DFT results

| crystal | space group | case | method | remark | result | measured |
|---|---|---|---|---|---|---|
| CuSiO3 | Pmma | C substituting for O (2-fold site), 1 in 24 | HSE06+D3(BJ) | not the ground state; doubtful: the run may have ended in a false, metastable or unconverged electronic or spin state | calculated maximum gap around the Fermi energy 1.536 eV; calculated E_LUMO − E_HOMO 1.165 eV; total spin moment per cell 8 μB; max. atomic spin moment m_s 0.753 μB | undoped CuSiO3 (dehydrated dioptase, R-3): band gap 3.52 eV (powder, 300 K, UV-VIS reflectance) |
| SnHgSe | No. 156 | (11-20) facet, d_slab = 6.2 Å | HSE06 | - | IP 5.08 eV | - |
| HfSnGe2O8 | C2/m | neutral O vacancy (next to 2 Ge and 1 Sn), 36-atom cell, from the pure elements | MACE-MPA-0 (machine-learned potential) | - | defect formation enthalpy ΔH_f 3.91 eV | - |
| SmPtSi | I41md | - | HISS | - | DOS within ~0.2 eV of E_F 0.507 states/eV per atom; spin polarization near the Fermi level 12.08 %; max. atomic spin moment m_s 5.111 μB | - |
| AgRuSrP | No. 129 | - | r2SCAN | - | unit-cell parameter a 3.998 Å; length of lattice vector c 10.91 Å | - |
| RuCrMo2N4 | No. 156 | - | SevenNet-0 (machine-learned potential) | without LO-TO splitting | highest Γ-point phonon frequency 679 1/cm | - |
| Ru5Nb3B2 | No. 127 | neutral interstitial oxygen atom, simulation box of 40 atoms | r2SCAN | - | DOS within ~0.4 eV of E_F 0.289 states/eV per atom | - |
| CaBa | No. 129 | (100) facet, d_slab = 14.0 Å | HSE06 | - | DOS within ~0.2 eV of E_F 0.947 states/eV per atom | - |
| Be2Cd2Zn3S7 | Cm | neutral Zn-on-Be antisite (site 1 of 2), 42-atom cell | PBEsol | - | calculated maximum gap around the Fermi energy 2.046 eV; calculated E_LUMO − E_HOMO 2.046 eV | - |
| Os4Si3Ge | No. 146 | - | SevenNet-0 (machine-learned potential) | - | G_H 33.79 GPa; Young's modulus E in the Hill approximation 95.74 GPa; ω_max(Γ) of the simulation cell 396.4 1/cm; ΔE_mix vs. P213 OsGe and P213 OsSi -10.31 meV atom⁻¹; ν (Hill average) 0.417; aggregate compressional wave velocity V_P 4.174 km/s | - |
| Ag2TlAlS4 | I-4 | Ge substituting for Al, 1 in 4 | HSE06 | doubtful: it includes the strain energy of another functional's geometry | substitutional energy 3.01 eV | - |
| AlHg2AgSe4 | No. 121 | zinc-for-mercury substitution, on 1 of 8 sublattice sites | SevenNet-0+D3(BJ) (machine-learned potential) | - | substitutional energy -0.98 eV | - |
| Co2Al5 | P63/mmc | Mn substituting for Co (6-fold site), 1 in 8 | AM05 | doubtful: it includes the strain energy of another functional's geometry | substitutional energy 1.72 eV | - |
| SiP | P-3m1 | neutral Si interstitial, 36-atom cell, P-rich | optB88-vdW | doubtful: it includes the strain energy of another functional's geometry | defect formation enthalpy ΔH_f 3.05 eV | - |
| ScBr3 | - | tellurium-for-bromine substitution in a sheet, on 1 of 24 sublattice sites | r2SCAN | - | total spin moment per cell 1 μB; max. atomic spin moment m_s 0.596 μB | - |
| Rb2NiSb2 | Cmcm | (100) surface, 14.7 Å film | HSE06 | - | calculated minimum vertical band gap 1.211 eV | - |
| CeIr2Ge2 | P4/nmm | (100) surface, 8.4 Å film | r2SCAN | doubtful | work function Φ 4.27 eV | - |
| Al3AuSc2 | No. 194 | (10-10) facet, d_slab = 13.9 Å | PBEsol | - | work function Φ 3.66 eV | - |
| GaPd2Y | No. 62 | (001) facet, d_slab = 8.3 Å | r2SCAN | - | work function Φ 3.74 eV | - |
| NbNiAl2 | P4/mmm | - | HSE06 | - | DOS within ~0.4 eV of E_F 0.286 states/eV per atom | - |
| fcc Au | - | substitutional yttrium atom, on 1 of 27 sublattice sites | PBEsol | doubtful | substitutional energy -2.35 eV | - |
| Mo3NbTa4 | No. 47 | neutral interstitial helium atom, simulation box of 32 atoms | BEEF-vdW | - | DOS within ~0.4 eV of E_F 0.863 states/eV per atom | - |
| Cu3TiS4 | No. 215 | neutral interstitial hydrogen atom, simulation box of 32 atoms | GAM | - | DOS within ~0.4 eV of E_F 0.624 states/eV per atom | - |
| VTi6Sb2 | No. 189 | lead-for-antimony substitution, on 1 of 6 sublattice sites | optB88-vdW | - | DOS within ~0.4 eV of E_F 1.085 states/eV per atom | - |
| Ir3B2 | No. 43 | neutral interstitial nitrogen atom, B-rich limit, 30-atom supercell | HSE06 | doubtful: it includes the strain energy of another functional's geometry | defect formation enthalpy ΔH_f 3.03 eV | - |
| Fe3Co2PtNi6 | Pm | - | r2SCAN | - | net magnetization 1.41 Bohr magnetons per atom | - |
| TiZrHf2Ge4O16 | No. 25 | - | HSE06 | - | volume per atom 10.7 Å³/atom | - |
| NiRh5Ta2 | No. 55 | platinum-for-nickel substitution, on 1 of 4 sublattice sites | r2SCAN+rVV10 | - | DOS within ~0.4 eV of E_F 0.587 states/eV per atom | - |
| Cu2Ti3O | No. 213 | (001) facet, d_slab = 6.6 Å | BEEF-vdW | doubtful: it includes the strain energy of another functional's geometry | surface energy 2.01 J m⁻² | - |
| GaAg2PdF6 | No. 2 | (110) facet, d_slab = 9.7 Å | PBEsol | doubtful: the cells may differ in a second way, such as a distortion that only some of them made, so their differences needn't come from the stated change | surface energy 0.44 J m⁻² | - |
| TaSiGe | No. 42 | - | r2SCAN | - | density ρ 10.19 g/cm^3; nearest-neighbor distance averaged over all atoms 2.717 Å; mean Ge–neighbor distance (10 nearest neighbors) 2.740 Å; mean Si–neighbor distance (10 nearest neighbors) 2.734 Å | - |
| ZrSnS4 | P21/m | sheet, 1 layer | HISS | - | electron affinity 5.11 eV | - |